DFT results

When Li2AuAs [Cmcm, orthorhombic] is calculated with N12-SX, the computed bandgap energy is 0.0 eV.
When ZrNi5 [Cmmm, orthorhombic] is calculated with MACE-MPA-0 (machine-learned potential), the formation energy from the elements is -0.2 eV/atom. As measured, ZrNi5 (F-43m) has a formation enthalpy of -209.9 kJ/mol (powder, calorimetry).
When NaLi2BrI2 [I4/mmm, tetragonal] (at 2 GPa) is calculated with DFT (PBEsol), the ε_s is 10.
When GeTiO4 [Pmmm, orthorhombic] is calculated with r2SCAN meta-GGA, the cell volume per atom is 10 Å³ per atom.
We ran optB88-vdW on NbIrAgAl [F-43m] and found that its computed bandgap energy is 0.0 eV.
We ran LDA (VWN) on NbNiCo4 [F-43m, cubic] and found that its DOS within ~0.2 eV of E_F is 1.789 states/eV per atom, its near-E_F spin polarization is -64.12 % and its maximum spin magnetic moment on a single atom is 0.890 μ_B.
We ran r2SCAN+rVV10 on Ir4Ni [R-3m, rhombohedral] ((0001)-plane biaxial strain: -2%) and found that its cell volume per atom is 13 Å³ per atom.
When cubic Laves phase NbCo2 (uniaxial [111] strain of +3%) is calculated with SevenNet-0 (machine-learned potential), the cell volume per atom is 13 Å³ per atom. When unstrained NbCo2 (Fd-3m) is measured, the volume is 12.95 Å³/atom (diffraction).
When CaZn2AlGa [F222, orthorhombic] is calculated with HSE12, the cell volume per atom is 19 Å³ per atom.
We ran r2SCAN meta-GGA on HgGeF6 [R-3] and found that its lowest ω_opt(Γ) (< 0 if imaginary) is 100.5 cm^-1, its average high-frequency dielectric constant is 2.482 and its direction-averaged n(0) is 1.575.
We ran r2SCAN meta-GGA on SrMg2Sn2 [I4/mmm, tetragonal] and found that its cell volume per atom is 29 Å³ per atom.
We ran DFT (PBEsol) on Zr4GaC2P [P-6m2, hexagonal] and found that its incompressibility is 154 GPa.
When NbVC [P21/m] is calculated with r2SCAN meta-GGA, the formation energy from the elements is -0.5 eV/atom.
When VWAl [Cmcm] is calculated with HSE06 hybrid DFT, the formation energy from the elements is -0.2 eV/atom.
When CoGe [Pnma, orthorhombic] ((010)-plane biaxial strain: -3%) is calculated with DFT-LDA, the DOS within ~0.2 eV of E_F is 0.828 states/eV per atom.
We ran DFT-LDA on HfCu2 [P6/mmm, hexagonal] ((0001)-plane biaxial strain: +2.25%) and found that its DOS within ~0.2 eV of E_F is 0.546 states/eV per atom, its mean magnitude of the group velocity on the Fermi surface is 4.740 10⁵ m/s and its average in-plane stress (σ_xx + σ_yy)/2 (tensile > 0) is 5.907 GPa.